Pt₂SbAs₃ (P2₁); r2SCAN+rVV10; mean atomic volume: 19.1 A^3/atom
La₂O₃ (P2₁/m); r2SCAN; incompressibility: 63 GPa [measured: La2O3 (P-3m1): bulk modulus 102 GPa (powder, high-pressure X-ray diffraction)]
Cu2Mn4TeSe6S (R-3m); r2SCAN; net magnetization: 1.00 μ_B/atom
TlDy₄In₃Se₈ (P6̄m2); r2SCAN+rVV10; formation energy per atom: -1.53 eV per atom
Tm₅Ru₂ (C2/c); r2SCAN (remark: 4f moments left out); net magnetization: 0.00 μ_B/atom
SmOs2Si2 (I4/mmm); r2SCAN; incompressibility: 166 GPa
CaHfO₃ (R3̄); r2SCAN; mean atomic volume: 13.5 A^3/atom
ScVO₄ (P2/c); HSE06; calculated minimum direct band gap: 3.56 eV [measured: ScVO4 (I41/amd): optical gap 3.49 eV (77 K, lowest band of the luminescence excitation spectrum)]
BeWO₄ (P6₃mc), (213̄0) surface; r2SCAN (remark: perhaps lowered by a distortion); E_surf: 0.37 J m-2
TiGeO₄ (P2/c); HSE06; calculated E_gap: 3.94 eV
Pb₄BiFeTi₄O₁₅ (Cmm2); a search for hops corrected in HSE06 (with a learned potential, which alone relaxed some or all structures) (remark: here with no correction for the supercell's size); HSE06-calculated migration energy Em of Cu_i along the easiest route: 0.65 eV
AlVO3 (R-3); r2SCAN+U+rVV10; incompressibility: 243 GPa